Crystal  Space group  Case  observed  Method  Remark  Result
hexagonal PtRu9  P-6m2  -  -  GFN1-xTB (tight binding)  -  volume 15 A^3/atom
hexagonal CuAl  P6_3/mmc  cell parameters taken from SnCu  -  MACE-MPA-0 (machine-learned potential)  -  frequency of the lowest Γ-point optical mode (negative values denote imaginary frequencies) 54.77 cm-1
orthorhombic CuBaO2  Pmma  -  -  MACE-MPA-0 (machine-learned potential)  without LO-TO splitting  top zone-centre optical mode 462 cm-1
cubic Fe4TaCa  F-43m  -  -  DFT-PBE  -  net magnetic moment μ 1.0 μ_B/atom
Mg7Li  P-6m2  -0.5% biaxial strain in the (0001) plane  -  vdW-DF-C09  -  theoretical E_gap 0.0 eV
trigonal AlMoTi  P3m1  -  -  EAM (force field)  -  volume 17 A^3/atom
cubic PdNi3  Fm-3m  -  -  MACE-MPA-0 (machine-learned potential)  without LO-TO splitting  top zone-centre optical mode 222 cm-1
ordered MoS1.5Se0.5  -  freestanding sheet, strained +0.5% along both in-plane axes  -  vdW-DF-cx  -  hole effective mass (harmonic mean over directions) 0.614 m_e; strain-induced change in total energy 0.604 meV per atom; mean in-plane 2D stress (positive = tensile) 0.814 N/m
monoclinic AlGaIn4As6  Cm  -  -  DFT (LDA)  -  formation enthalpy -0.3 eV/atom
PtNiSi3  Pnma  -  -  DFT-PBE  -  formation enthalpy -0.4 eV/atom
orthorhombic HfSiO4  Cmmm  -1.5% strain applied along the [001] axis  unstrained HfSiO4 (I41/amd): highest zone-centre phonon 1022 cm⁻¹ (powder, Raman spectroscopy)  PET-OMat-S (machine-learned potential)  without LO-TO splitting  top zone-centre optical mode 837 cm-1
WC-type MoP  -  -  -  revPBE  -  frequency of the lowest Γ-point optical mode (negative values denote imaginary frequencies) 386.1 cm-1
SnSi3O8  Cmmm  -2.4% uniaxial strain along [001]  -  DFT-r2SCAN  -  theoretical E_gap 4.8 eV
orthorhombic B4PSb3  Amm2  -  -  PBEsol+D3  doubtful  electron band mass 0.33 m_e
La3Si2N3O4  Immm  -  -  vdW-DF-cx  -  hole effective mass (harmonic mean over directions) 0.967 m_e
Pb5STe4  I4/mmm  at 0.5 GPa  -  GFN1-xTB (tight binding)  -  volume 29 A^3/atom
Pd  Fm-3m  -  C44 71.6 GPa (single crystal, 298 K), Poisson's ratio 0.393 (polycrystal, 291 K, cast), longitudinal speed of sound 4540 m/s (fcc, 293 K), transverse speed of sound 1900 m/s (fcc), Debye temperature 283 K (calorimetric, low-temperature specific heat)  DFT-PBEsol  -  elastic constant C44 82.51 GPa; Hill-averaged Poisson ratio 0.371; polycrystalline longitudinal sound velocity 4.845 km/s; transverse elastic wave velocity in the polycrystal 2.192 km/s; elastic-constant Debye temperature TD 300.2 K
monoclinic AlSc5N6  C2/m  -  -  DFT-r2SCAN  doubtful  electron band mass 0.29 m_e
Cu2InAlO4  P-3m1  -  -  DFT-PBE  -  volume 12 A^3/atom
cubic NiCo3Fe4  Im-3m  -  -  EAM (force field)  -  frequency of the lowest Γ-point optical mode (negative values denote imaginary frequencies) 75.04 cm-1
IrCo5  C2/m  +1.5% uniaxial strain along [100]  -  DFT-PBEsol  -  volume 11 A^3/atom
hexagonal MoN  P6_3/mmc  -0.8% strain applied along the [0001] axis  -  DFT-PBEsol  -  average lateral strain 0.205 %
rhombohedral Lu2YCeO6  R32  -  -  DFT-PBEsol  -  theoretical density 8.140 g/cm3; mean nearest-neighbour (NN) spacing 2.172 Å; a-axis lattice constant 5.824 Å; length of lattice vector c 14.06 Å; average of the 3 shortest interatomic distances from the Ce site 2.256 Å
PbZnS2  Cm  -1.5% biaxial strain in the (010) plane  -  DFT-PBEsol  -  longest Zn–neighbour distance in the first coordination sphere 2.268 Å; strain perpendicular to the (010) plane 0.588 %